DFT results

## tetragonal Ba1 P2 Sn2 (P4<sub>2</sub>mc, No. 105)
r²SCAN results
volume per atom: 30.3 A^3/atom

## Sc3SeS2 (Immm), compare: mixture
LDA results
volume in the local-density approximation: 17.38 A^3/atom
E<sub>f</sub> (LDA): -1.978 eV atom⁻¹

## orthorhombic B4 Co5 Mg2 (Pbam, No. 55)
PBEsol, at 300 K with vibrations results
PBEsol volume at 300 K including vibrational effects: 9.35 A^3/atom

## monoclinic Cu2 Hg1 In2 S5 (Cm, No. 8), temperature: 300, mass of: Hg, mass: 112.4
Boltzmann equation in r²SCAN, with Hg's mass set to 112.4 results
mean phonon Γ/ω at 300 K (r2SCAN BTE, atomic mass of one species altered): 3.35 %
wave-like tunneling fraction of the lattice thermal conductivity at 300 K from the Boltzmann transport equation in r2SCAN with the mass of one element altered: 6.38 %
four-phonon contribution to the total scattering rate of heat-carrying phonons at 300 K with one element's mass modified (BTE, r2SCAN): 33.1 %
κ-weighted median phonon MFP at 300 K with mass substitution on one element (Boltzmann transport, r2SCAN meta-GGA): 28.4 nm

## monoclinic S7 Sc5 (C2/m, No. 12)
r²SCAN results
phonon-limited resistivity at 300 K along the most conductive direction (r2SCAN, with any spin-orbit correction): 37.09 μΩ cm

## cubic Ba6 Mg23 (Fm-3m, No. 225)
r²SCAN, quasi-harmonic to first order results
r²SCAN orientation-averaged coefficient of linear thermal expansion at 300 K: 20.9 ppm/°C
average Grüneisen parameter at 300 K (r2SCAN): 1.20
(∂P/∂T)_V at 300 K (r2SCAN): 1.58 MPa/K

## CoSO4 (Cmcm)
r²SCAN results
volume per atom: 11.1 A^3/atom
lab value: CoSO4 (Pnma): volume = 11.45 Å³/atom (diffraction)

## AlAsO3 (Pnma)
HSE results
E<sub>f</sub>: -1.91 eV atom⁻¹

## orthorhombic B1 Cu1 S1 Se1 (I2<sub>1</sub>2<sub>1</sub>2<sub>1</sub>, No. 24)
a fit to the RPA's screening (on r²SCAN's bands) results
range-separation parameter μ: 1.35 Å⁻¹

## tetragonal As2 Cu1 Ga3 Se2 (P-4m2, No. 115)
r²SCANh results
computed bandgap: 0.93 eV

## orthorhombic Mn3 Pt5 (Cmmm, No. 65), (110) slab
r²SCAN results
γ<sub>surf</sub>: 2.07 J m-2

## Na3CuO2 (P42/mnm)
TASK results
computed difference between the minimum direct gap and the fundamental gap with the TASK functional: 0.00 eV

## monoclinic In1 Nb3 O9 (P2<sub>1</sub>, No. 4), (102) slab
r²SCAN results
remark: perhaps lowered by a distortion
γ<sub>surf</sub>: 0.77 J m-2

## clinopyroxene MgGeO<sub>3</sub> (C2/c, No. 15)
r²SCAN results
ε<sub>∞</sub>: 3.17
frequency of the lowest-lying optical mode: 120 cm⁻¹
maximum phonon frequency ω<sub>max</sub> at Γ (with NAC): 900 cm⁻¹

## Ca3N (P63/mcm), wavelength: 1064, thickness: 10
PBEsol, for the best-conducting or the mean polarisation results
energy ħω_pl of the lowest plasma resonance (highest-conductivity or mean polarisation): 1.89 eV

## tetragonal ordered Mg<sub>0.25</sub>Hg<sub>0.25</sub>Zn<sub>0.5</sub>Se (I-42m, No. 121), (103) slab
r²SCAN results
γ<sub>surf</sub>: 0.47 J m-2